Computed values

We ran HSE06 on VTa3C3Si (R3m) (on the lattice of ZrTa3C3Si) and found that its density of states within about 0.2 eV of the Fermi energy is 0.461 states/eV per atom. We ran SCAN on La4Ge2SSe (Cmmm) (at 2 GPa) and found that its theoretical bandgap is 0.00 eV. When Ga7AlTe3Se5 (P3m1) is calculated with r2SCAN+D3(BJ), the heat of formation is -0.57 eV atom⁻¹. We ran PET-OMat-S (machine-learned potential) on Eu4MgIn3 (R-3m) and found that its atomic volume is 31.2 Å3/atom. We ran PBEsol on CrAuPd6 (P4/mmm) (remark: not the ground state) and found that its density of states within about 0.2 eV of the Fermi energy is 1.413 states/eV per atom, its spin polarisation near the Fermi level is 39.18 %, its polycrystalline shear modulus in the Voigt-Reuss-Hill approximation is 58.77 GPa, its polycrystalline Young's modulus (Hill) is 160.1 GPa, its C11 is 290.2 GPa and its C12 is 123.7 GPa. We ran MGGAC on Co2FeSi (Fm-3m) (+3% uniaxial strain along [111], other dimensions held) and found that its density of states within about 0.2 eV of the Fermi energy is 0.154 states/eV per atom, its mean Fermi speed is 9.910 10⁵ m/s, its spin polarisation near the Fermi level is 84.79 % and its maximum atom-resolved spin moment is 3.145 Bohr magnetons. Experimentally, unstrained Co2FeSi (L2_1 full Heusler, Fm-3m) has an ordered moment of 2.6 μB (for Fe, 300 K, XMCD at L2). We ran r2SCAN on V2WSi6 (C222) and found that its heat of formation is -0.40 eV atom⁻¹. When CrRu3Al2 (Cmmm) is calculated with SevenNet-0 (machine-learned potential), the polycrystalline shear modulus in the Voigt-Reuss-Hill approximation is 53.77 GPa, the polycrystalline Young's modulus (Hill) is 148.5 GPa, the Poisson's ratio from the Hill-averaged bulk and shear moduli is 0.381, the polycrystalline longitudinal sound velocity is 5.736 km s⁻¹, the isotropic aggregate VS is 2.516 km s⁻¹ and the Debye temperature derived from elastic moduli is 356.7 K. We ran r2SCAN on BaAu2As2 (P21/m) and found that its atomic volume is 23.2 Å3/atom. When SrAuO2 (C2/m) (-1.5% uniaxial strain along [010]) is calculated with WC (remark: doubtful), the hole effective mass mh* harmonically averaged over directions is 1.371 m0. When FeCo3N (Pm-3m) is calculated with PBEsol, the atomic volume is 10.0 Å3/atom. We ran SevenNet-l3i5 (machine-learned potential) on MgLa2Co2 (Cmmm) and found that its heat of formation is -0.15 eV atom⁻¹. We ran rSCAN on RuNi3 (Pm-3m) (on the lattice of RuPd3) and found that its net magnetization is 1.28 μ_B/atom. We ran MACE-MPA-0 (machine-learned potential) on UPd4Sn (F-43m) and found that its polycrystalline longitudinal sound velocity is 3.890 km s⁻¹, its isotropic aggregate VS is 1.667 km s⁻¹ and its Debye temperature derived from elastic moduli is 212.2 K. When InGeSb (Cm) is calculated with HSE06, the density of states within about 0.4 eV of the Fermi energy is 0.354 states/eV per atom. We ran TASK on MgHgTe2 (Aem2) and found that its electron effective mass m* is 0.19 m0. We ran HSE06 on Fe2Co (P-3m1) and found that its net magnetization is 2.53 μ_B/atom. When body-centered cubic argon (at 4 GPa) is calculated with HISS, the theoretical lowest direct bandgap is 11.76 eV. In the lab, Ar (solid, Fm-3m) at ambient pressure shows a band gap of 14.3 eV (solid, not at room temperature). We ran vdW-DF-C09 on BaOsN3 (Pmc21) (remark: doubtful: it includes the strain energy of another functional's geometry) and found that its heat of formation is -0.46 eV atom⁻¹. We ran HSE06 on lithium hexafluorohafnate (P312) and found that its theoretical bandgap is 9.62 eV. When magnesium metagermanate (R3) (R3 order with 62% unlike pairs) is calculated with r2SCAN, the energy per atom referenced to the R-3-ordered phase with 25% unlike pairs is 115.9 meV/atom. We ran PBEsol on CoAgInBi (Pmn21) (-2.25% uniaxial strain along [100], other dimensions held) and found that its density of states within about 0.2 eV of the Fermi energy is 0.561 states/eV per atom, its strain energy is 4.036 meV/atom and its σ (uniaxial, tension positive) is -2.884 GPa. When Sr3SiO (Pnma) is calculated with OFR2, the theoretical lowest direct bandgap is 0.494 eV. In the lab, it shows an optical gap of 0.84 eV (from a Tauc plot for a direct gap, at room temperature, by diffuse reflectance, on a pressed powder). When Sc2Rh4ZnIn (R-3m) is calculated with r2SCAN, the heat of formation is -0.88 eV atom⁻¹. We ran rev-vdW-DF2 on Y2CAt2 (P-3m1) (on the lattice of In2CAt2) and found that its density of states within about 0.2 eV of the Fermi energy is 0.145 states/eV per atom. When Nb3S4Se2 (P3m1) (on the lattice of Re3S4Se2) is calculated with r2SCAN-L, the density of states within about 0.2 eV of the Fermi energy is 0.900 states/eV per atom. We ran PBEsol on CoNiSi (Pnma) (at 10 GPa) and found that its density of states within about 0.4 eV of the Fermi energy is 0.749 states/eV per atom. We ran r2SCAN+SOC on A15 V3Sn (Pm-3n) (-0.5% biaxial strain in the (111) plane) and found that its strain energy is 0.264 meV/atom and its direction-averaged in-plane stress σip (positive for tension) is -0.422 GPa. We ran PBEsol on Ga4NP2As (P3m1) and found that its density of states within about 0.2 eV of the Fermi energy is 0.065 states/eV per atom. When strontium hexafluorogermanate (R-3) is calculated with SevenNet-0 (machine-learned potential), the atomic volume is 17.3 Å3/atom. We ran HSE06 on Ce2CN2O2 (P-3m1) and found that its maximum atom-resolved spin moment is 0.967 Bohr magnetons. When Sr2Mg2ZnHg3Si4 (P1) is calculated with PET-OMAD-S (machine-learned potential) (remark: doubtful), the atomic volume is 21.5 Å3/atom.